At the GW (G₀W₀@PBE) level, TaSbO5 (Pm) shows a calculated band gap of 2.71 eV.

According to LDA, ordered Cd0.5Hg0.5Se0.25Te0.75 (Pm) has a calculated band gap of 0.00 eV.

According to r²SCAN, WVC2 (Pmm2) ((100) plane strained biaxially by -2.25%) has a calculated band gap of 0.00 eV.

According to TPSS, ordered Al0.25In0.5Ga0.25N (Cm) (+2.25% shear deformation between [010] and [100]) has a calculated band gap of 0.62 eV.

At the revTPSS level, Pt3GeO4 (Cm) (keeping the Sn3GeO4 lattice) shows a calculated band gap of 0.00 eV.

At the TPSS level, PbSrTa2O6 (P4/mmm) shows a calculated band gap of 0.00 eV.

According to GW (G₀W₀@PBE), ZnSiN2 (zinc silicon nitride) (P3m1) has a calculated band gap of 1.74 eV.

At the GW (G₀W₀@PBE) level, CaMg2As2 (P-3m1) shows a calculated band gap of 2.04 eV.

At the HSE06 level, tetragonal rutile tin dioxide (+0.8% uniaxial strain parallel to [001]) shows a calculated band gap of 2.78 eV. Experimentally, unstrained SnO2 (rutile, P42/mnm) has a band gap of 3.7 eV (0 K).

According to LDA, ordered HfSn0.5Si0.5O4 (I-4m2) ((001) plane strained biaxially by +2%) has a calculated band gap of 3.49 eV.

At the r²SCAN level, MgCu2-type BaPd2 ((001) plane strained biaxially by +1.6%) shows a calculated band gap of 0.00 eV.

At the HSE03 level, TaP (tantalum phosphide) (I4_1md) shows a calculated band gap of 0.00 eV. In the lab, it shows a band gap of 0 eV (metallic, no gap).

At the HSE06+D3(BJ) level, LiBiCl6 (R-3) (-1% uniaxial strain along [0001]) shows a calculated band gap of 1.76 eV.

According to GW (G₀W₀@PBEsol), ordered SnSe0.75S0.25 (Pm-3m) (remark: doubtful: the gap is so narrow that the bands may be crossed or inverted) has a calculated band gap of 0.07 eV. In the lab, SnSe0.75S0.25 (alloy, Pnma) shows a band gap of 0.94 eV (300 K).

According to GW (G₀W₀@LDA), cubic boron phosphide has a calculated band gap of 2.08 eV. Experimentally, BP (F-43m) has a band gap of 2.0 eV (zinc blende).

At the PBE+SOC level, LiCrRu2 (Fm-3m) shows a calculated band gap of 0.00 eV.